[r2SCAN+D3(BJ)] Cs2AgBiBr6 (Fm-3m), at 4.5 GPa: atomic volume = 31.7 Å3/atom
[PET-OMat-S (machine-learned potential)] Co1 Fe1 In1 Ti1 (F-43m) (remark: without LO-TO splitting): highest Γ-point phonon frequency = 236 cm-1
[r2SCAN] NiTiO3 (nickel titanate) (R32), ordered R32 structure with 88% unlike-atom pairs (remark: not the ground state): maximum local spin moment = 1.630 Bohr magnetons; vs experiment: NiTiO3 (trigonal, R-3): ordered moment 2.2 μB (for Ni, 4.2 K)
[PBEsol] Cs2PoI6 (Fm-3m), +4.5% biaxial strain in the (110) plane: calculated minimum direct band gap = 1.586 eV
[HSE06] O3 Sn1 Zr1 (Amm2), (010)-plane biaxial strain: +1%: calculated minimum direct band gap = 3.444 eV, reciprocal of the direction-averaged inverse hole effective mass = 0.570 m₀, E_strained − E_unstrained = 1.447 meV atom⁻¹, mean biaxial stress (tension positive) = 1.861 GPa
[SCAN+rVV10] Hf4ZrS9Te (P3m1): DOS near E_F (about ±0.4 eV) = 0.176 states/eV per atom
[PBEsol] Bi1 O6 Ru2 (P-31m), (0001)-plane biaxial strain: +1% (remark: doubtful: the average over energy may be far from the value at the Fermi level itself, and can even change the other way): DOS near E_F (about ±0.2 eV) = 0.771 states/eV per atom
[HISS] Pd3S (Cmcm), +3% uniaxial strain along [100], other dimensions held: calculated bandgap energy = 0.00 eV
[PBEsol] MgHg5S2Te4 (P3m1): lowest zone-centre optic mode frequency (negative when imaginary) = 14.03 cm-1
[PET-OMat-S (machine-learned potential)] Ca2FeRu3Si2P2 (Ima2): Hill-averaged shear modulus G_H = 75.61 GPa, Young's modulus (Voigt–Reuss–Hill average) = 185.2 GPa, maximum phonon frequency at Γ (simulation cell) = 397.8 cm-1, ΔE relative to the C2 configuration = -3.232 meV atom⁻¹, polycrystalline Poisson's ratio ν (Hill average) = 0.225, longitudinal sound speed in the polycrystalline material = 6.095 km s⁻¹
[r2SCAN] Ir1 O6 Pd1 Sr1 (P312): net spin moment = 0.33 Bohr magnetons per atom
[rVV10] C7H8S (P2_1), under 4 GPa pressure (remark: doubtful): CBM effective mass = 1.15 m₀
[SevenNet-l3i5 (machine-learned potential)] P2 Pb3 Se6 (P-3), +2% uniaxial deformation along [1-100]: E_strained − E_unstrained = 0.738 meV atom⁻¹, uniaxial stress σ (positive in tension) = 0.402 GPa
[r2SCAN+D3(BJ)] CuAsO4 (C2/m): ΔH_f = -0.97 eV per atom
[TASK] Cr1 Cs1 H6 Mg1 Rb1 (P3m1), magnetic ordering: ferromagnetic: net spin moment = 0.20 Bohr magnetons per atom
[HSE06] Ag6Si2O7 (silver pyrosilicate) (P2/c), +3% uniaxial deformation along [010]: calculated minimum direct band gap = 1.699 eV, median of the energy distribution of optical transitions = 7.299 eV
[rev-vdW-DF2] Au5 Fe1 Mn1 Pt1 (Pmm2): calculated bandgap energy = 0.00 eV
[rev-vdW-DF2] Bi2 O4 Sr1 (C2/m), under 3 GPa pressure (remark: doubtful): reciprocal of the direction-averaged inverse hole effective mass = 1.571 m₀
[r2SCAN] Cd3SnS2Se2 (Pmm2): atomic volume = 22.7 Å3/atom
[PBEsol] Fe2Pd3Pt3 (Fmmm): net spin moment = 0.00 Bohr magnetons per atom
[LDA] C3H5N5 (P2_1/c), under 4 GPa pressure: atomic volume = 7.0 Å3/atom; vs experiment: C3H5N5 (P21/c) at ambient pressure: volume 9.01 Å³/atom (298 K, diffraction)
[r2SCAN+rVV10] Co1 Ir2 Pd1 Si2 (P3m1), (0001)-plane biaxial strain: -1%: net spin moment = 0.18 Bohr magnetons per atom
[r2SCAN] C5 Ti3 W1 Zr1 (R3m): DOS near E_F (about ±0.2 eV) = 0.225 states/eV per atom
[BEEF-vdW] Mg1 Ni12 Si3 (P4/mmm): net spin moment = 0.09 Bohr magnetons per atom